First-principles data

LDA run on Ga3ScB3 (space group R3m) (remark: doubtful: it includes the strain energy of another functional's geometry) finished: enthalpy of formation = 0.32 eV/atom
PBEsol run on FeRu (space group P4/mmm), +0.5% uniaxial strain along [100] (remark: doubtful) finished: mean atomic volume = 11.7 A^3/atom
MS2 run on ZrHfSrBaO6 (space group P42/mmc) finished: calculated minimum direct energy gap = 3.703 eV
LDA run on BiIn2Ag (space group P4/mmm) (remark: doubtful) finished: density of states N(E) averaged over approximately E_F ± 0.2 eV = 0.442 states/eV per atom, mean carrier speed at the Fermi energy = 9.416 10⁵ m/s
PBE run on MnB2 (manganese diboride) (space group P6/mmm) (remark: not the ground state) finished: unit cell dimension a = 2.983 Å, unit-cell parameter c = 2.933 Å, density ρ = 5.624 g/cm³, nearest-neighbor distance averaged over all atoms = 1.902 Å, shortest Mn–neighbor distance in the first coordination shell = 2.262 Å, longest Mn bond length in the first coordination shell = 2.262 Å [experimental value: a = 3.009, c = 3.039 Å, density = 5.34 g/cm³ (hexagonal, theoretical density from lattice)]
PBEsol run on ordered Ti0.5Hf0.5C (space group P63mc) finished: mean atomic volume = 12.6 A^3/atom
LDA run on zincblende cadmium(II) sulfide finished: Voigt–Reuss–Hill shear modulus = 18.74 GPa, E_VRH = 51.56 GPa, C11 = 82.67 GPa, C12 = 62.11 GPa, C44 = 28.01 GPa [experimental value: CdS (P63mc): shear modulus = 15 GPa, Young's modulus = 42 GPa]
PBE+D3(BJ) run on ordered Zr0.5Ti0.5S2 (space group P-3m1), +2.4% (0001) biaxial strain finished: lowest q = 0 optical phonon frequency ν_opt (minus sign if imaginary) = 29.99 1/cm
PET-OMat-S (machine-learned potential) run on NbCr3Ta2C6 (space group Pmmm), +0.75% axial strain in the [010] direction finished: total energy per atom referenced to zero strain = 0.892 meV per atom, σ (uniaxial, tension positive) = 3.580 GPa
PBEsol run on Ga2AlN3 (space group I-4m2) (remark: without LO-TO splitting) finished: highest-frequency Γ mode without LO–TO splitting = 733 1/cm
PBE run on thortveitite-type indium digermanate, -1% axial strain in the [001] direction finished: calculated band gap = 1.99 eV [experimental value: unstrained In2Ge2O7 (C2/m): band gap = 4.43 eV]
PBEsol run on MoTaGe2Si2 (space group Cm) finished: ⟨d⟩ from the Mo site to its 10 NNs = 2.676 Å
revPBE run on AlNiFeRu (space group F-43m), +1.6% axial strain in the [111] direction finished: density of states N(E) averaged over approximately E_F ± 0.2 eV = 0.753 states/eV per atom, mean carrier speed at the Fermi energy = 2.479 10⁵ m/s, spin polarisation of the electronic states near the Fermi level = -62.22 %, maximum site-projected spin moment = 2.974 Bohr magnetons
HSE06 run on ordered GeS0.25Se0.75 (space group Pm) finished: calculated minimum direct energy gap = 1.608 eV
r2SCAN run on PtMnRbF5 (space group Imma) finished: magnetic moment per atom = 0.00 μ_B/atom
r2SCAN+D3(BJ) run on Sb4SeTe5 (space group P1), +3% biaxial strain in the (100) plane finished: total energy per atom referenced to zero strain = 9.301 meV per atom, half-trace of the in-plane stress tensor (compression negative) = 1.420 GPa
PBEsol run on MoCo (space group R-3m), +1.5% biaxial strain in the (0001) plane finished: density of states N(E) averaged over approximately E_F ± 0.4 eV = 1.190 states/eV per atom, maximum site-projected spin moment = 0.938 Bohr magnetons
LAK run on ScN (scandium(III) nitride) (space group P-6m2) finished: calculated band gap = 0.38 eV [experimental value: ScN (rock salt, Fm-3m): band gap = 1.2 eV (ARPES)]
LDA run on CuCr2O4 (space group Fd-3m) (remark: doubtful: it includes the strain energy of another functional's geometry) finished: enthalpy of formation = -1.92 eV/atom [experimental value: CuCr2O4 (I41/amd): formation enthalpy = -1293 kJ/mol (298 K)]
PBE run on Sn3As4 (space group P63/m) finished: density ρ = 4.620 g/cm³, nearest-neighbor distance averaged over all atoms = 2.677 Å, unit cell dimension a = 11.21 Å, unit-cell parameter c = 4.330 Å, ⟨d⟩ from the As site to its 3 NNs = 2.690 Å
PBE run on Fe2Pt3CoNi2 (space group Pmm2) finished: density of states N(E) averaged over approximately E_F ± 0.2 eV = 0.662 states/eV per atom, spin polarisation of the electronic states near the Fermi level = -41.13 %, maximum site-projected spin moment = 3.057 Bohr magnetons
TPSS run on TiTa2NbO8 (space group Immm), at 4 GPa finished: density of states N(E) averaged over approximately E_F ± 0.4 eV = 0.506 states/eV per atom
PBE run on HgSnSeTe (space group Ima2), at 6 GPa finished: mean atomic volume = 24.9 A^3/atom
PBEsol run on CrCuTe2 (space group P-4m2), +2% axial strain in the [100] direction finished: unit-cell parameter c = 5.749 Å, density ρ = 5.893 g/cm³, nearest-neighbor distance averaged over all atoms = 2.559 Å, shortest Cr–neighbor distance in the first coordination shell = 2.594 Å, longest Cr bond length in the first coordination shell = 2.596 Å, average lateral strain = -0.829 %